Calculated properties

Calculations on LaNiCu in No. 51 with DFT-r2SCAN yield a Ni quadrupolar coupling constant CQ (absolute value) of 12.6 MHz, a highest Ni NQR frequency of 6.28 MHz, a principal component of the electric field gradient at the copper site of 5.22 ×10²¹ V/m², an EFG asymmetry parameter η at the Cu site of 0.50, a Cu quadrupolar coupling constant CQ (absolute value) of 27.8 MHz and a highest Cu NQR frequency of 14.4 MHz.

Calculations on NH4GaF4 in No. 140 with r2SCAN+rVV10 yield a H quadrupolar coupling constant CQ (absolute value) of 0.220 MHz, a highest H NQR frequency of 0.168 MHz, a principal component of the electric field gradient at the gallium site of -7.47 ×10²¹ V/m², an EFG asymmetry parameter η at the Ga site of 0.00, a Ga quadrupolar coupling constant CQ (absolute value) of 30.9 MHz and a highest Ga NQR frequency of 15.4 MHz.

With DFT-r2SCAN, we obtain for SrNbVO6 in No. 143 a Nb quadrupolar coupling constant CQ (absolute value) of 60.9 MHz, a highest Nb NQR frequency of 10.2 MHz, a principal component of the electric field gradient at the vanadium site of 2.14 ×10²¹ V/m², an EFG asymmetry parameter η at the V site of 0.00, a V quadrupolar coupling constant CQ (absolute value) of 2.69 MHz and a highest V NQR frequency of 0.576 MHz.

Calculations on Sc2Cu2Sn in No. 127 with DFT-r2SCAN yield a Cu quadrupolar coupling constant CQ (absolute value) of 16.2 MHz, a highest Cu NQR frequency of 8.37 MHz, a principal component of the electric field gradient at the tin site of 10.4 ×10²¹ V/m² and an EFG asymmetry parameter η at the Sn site of 0.00.

With DFT-r2SCAN, we obtain for Rb2Sr(CO3)2 in No. 166 a Sr quadrupolar coupling constant CQ (absolute value) of 2.02 MHz, a highest Sr NQR frequency of 0.337 MHz, a principal component of the electric field gradient at the carbon site of 3.10 ×10²¹ V/m², an EFG asymmetry parameter η at the C site of 0.00, a principal component of the electric field gradient at the oxygen site of 12.2 ×10²¹ V/m² and an EFG asymmetry parameter η at the O site of 0.99.

With DFT-r2SCAN, we obtain for MgZrCu in No. 189 a Zr quadrupolar coupling constant CQ (absolute value) of 21.6 MHz and a highest Zr NQR frequency of 6.46 MHz.

With r2SCAN+rVV10, we obtain for C22H24Cl2N2O4 in No. 2 a Cl quadrupolar coupling constant CQ (absolute value) of 67.9 MHz and a highest Cl NQR frequency of 34.1 MHz.

Calculations on K2InSn2Cl7 in No. 44 with r2SCAN+rVV10 yield an In quadrupolar coupling constant CQ (absolute value) of 21.3 MHz, a highest In NQR frequency of 3.43 MHz, a principal component of the electric field gradient at the tin site of -13.9 ×10²¹ V/m² and an EFG asymmetry parameter η at the Sn site of 0.06.

Calculations on Cs2RbBr3 in P-3m1 with r2SCAN+rVV10 yield a Rb quadrupolar coupling constant CQ (absolute value) of 3.93 MHz and a highest Rb NQR frequency of 1.97 MHz.

Calculations on Li4MnTaO6 in C2 with r2SCAN+U yield a Ta quadrupolar coupling constant CQ (absolute value) of 1130 MHz and a highest Ta NQR frequency of 242 MHz.

Calculations on LaZn2Al in No. 63 with DFT-r2SCAN yield a Zn quadrupolar coupling constant CQ (absolute value) of 6.66 MHz, a highest Zn NQR frequency of 1.99 MHz, a principal component of the electric field gradient at the aluminum site of -1.10 ×10²¹ V/m², an EFG asymmetry parameter η at the Al site of 0.42, an Al quadrupolar coupling constant CQ (absolute value) of 3.89 MHz and a highest Al NQR frequency of 1.13 MHz.

With DFT-r2SCAN, we obtain for BiVO4 in No. 15 a V quadrupolar coupling constant CQ (absolute value) of 2.83 MHz and a highest V NQR frequency of 0.578 MHz. In the lab, BiVO4 (C2/c) shows a quadrupole coupling of 4.97 MHz (for V, for ⁵¹V, by solid-state nuclear magnetic resonance, on a polycrystal).

With DFT-r2SCAN, we obtain for Cs2Rb2RhO4 in No. 12 a Rb quadrupolar coupling constant CQ (absolute value) of 27.4 MHz, a highest Rb NQR frequency of 13.9 MHz, a principal component of the electric field gradient at the rhodium site of 12.1 ×10²¹ V/m², an EFG asymmetry parameter η at the Rh site of 0.01, a principal component of the electric field gradient at the oxygen site of -7.26 ×10²¹ V/m² and an EFG asymmetry parameter η at the O site of 0.12.

Calculations on Pd4AlGe in Pmc21 with DFT-r2SCAN yield a Ge quadrupolar coupling constant CQ (absolute value) of 28.0 MHz and a highest Ge NQR frequency of 4.67 MHz.

Calculations on KSrFeAmO6 in No. 216 with r2SCAN+U yield an O quadrupolar coupling constant CQ (absolute value) of 4.66 MHz and a highest O NQR frequency of 1.31 MHz.

With DFT-r2SCAN, we obtain for BaMgPt2Zn in No. 119 a Mg quadrupolar coupling constant CQ (absolute value) of 3.03 MHz, a highest Mg NQR frequency of 0.910 MHz, a principal component of the electric field gradient at the zinc site of 1.91 ×10²¹ V/m², an EFG asymmetry parameter η at the Zn site of 0.00, a Zn quadrupolar coupling constant CQ (absolute value) of 5.64 MHz and a highest Zn NQR frequency of 1.69 MHz.

Calculations on ScZr2C2 in No. 71 with DFT-r2SCAN yield a Zr quadrupolar coupling constant CQ (absolute value) of 40.3 MHz, a highest Zr NQR frequency of 11.9 MHz, a principal component of the electric field gradient at the carbon site of -0.49 ×10²¹ V/m² and an EFG asymmetry parameter η at the C site of 0.98.

With DFT-r2SCAN, we obtain for LiMoO2(PO4) in Pbcn a Mo quadrupolar coupling constant CQ (absolute value) of 5.18 MHz, a highest Mo NQR frequency of 1.39 MHz, a principal component of the electric field gradient at the phosphorus site of -2.69 ×10²¹ V/m² and an EFG asymmetry parameter η at the P site of 0.99.

With r2SCAN+rVV10, we obtain for BaHgSbH in No. 156 a Sb quadrupolar coupling constant CQ (absolute value) of 304 MHz, a highest Sb NQR frequency of 91.1 MHz, a principal component of the electric field gradient at the hydrogen site of 0.25 ×10²¹ V/m², an EFG asymmetry parameter η at the H site of 0.00, a H quadrupolar coupling constant CQ (absolute value) of 0.017 MHz and a highest H NQR frequency of 0.013 MHz.

Calculations on NbAsPCl13 in Cmc21 with r2SCAN+rVV10 yield an As quadrupolar coupling constant CQ (absolute value) of 130 MHz, a highest As NQR frequency of 65.4 MHz, a principal component of the electric field gradient at the phosphorus site of -0.31 ×10²¹ V/m² and an EFG asymmetry parameter η at the P site of 0.69.

Calculations on Ti4NbAl in Cmcm with DFT-r2SCAN yield an Al quadrupolar coupling constant CQ (absolute value) of 4.07 MHz and a highest Al NQR frequency of 1.20 MHz.

With DFT-r2SCAN, we obtain for V2RuRh in No. 12 a Ru quadrupolar coupling constant CQ (absolute value) of 19.0 MHz, a highest Ru NQR frequency of 5.67 MHz, a principal component of the electric field gradient at the rhodium site of 1.47 ×10²¹ V/m² and an EFG asymmetry parameter η at the Rh site of 0.62.

Calculations on KAuBr2 in No. 166 with r2SCAN+rVV10 yield a Br quadrupolar coupling constant CQ (absolute value) of 257 MHz and a highest Br NQR frequency of 129 MHz.

With DFT-r2SCAN, we obtain for ScZrS2 in R3m a Zr quadrupolar coupling constant CQ (absolute value) of 3.52 MHz and a highest Zr NQR frequency of 1.06 MHz.